DFT results

PET-OMat-S (machine-learned potential) predicts that Ge3Si (space group P3m1) (+1.5% biaxial strain parallel to (0001)) has a cell volume per atom of 23 Å³ per atom.
DFT (PBE) gives HfNiSi (space group F-43m) (-3% biaxial strain in the (001) plane) a cell volume per atom of 16 Å³ per atom.
As measured, Ca2SiO4 (P21/c) has a volume of 12.32 Å³/atom (diffraction). rigid-ion Morse (force field) predicts that dicalcium silicate (space group P21/c) has a cell volume per atom of 14 Å³ per atom.
DFT (PBE) predicts that Hf2TaC3 (space group Immm) has a cell volume per atom of 12 Å³ per atom.
PBE+D3(BJ) gives Mo3VS7Se (space group Cm) a cell volume per atom of 17 Å³ per atom.
DFT (PBEsol) predicts that Ba2CaTeO6 (space group I4/m) has a cell volume per atom of 15 Å³ per atom.
DFT (PBEsol) predicts that YSc5N6 (space group P2/m) has a cell volume per atom of 12 Å³ per atom.
GFN1-xTB (tight binding) gives GaAl5As6 (space group Cm) a cell volume per atom of 22 Å³ per atom.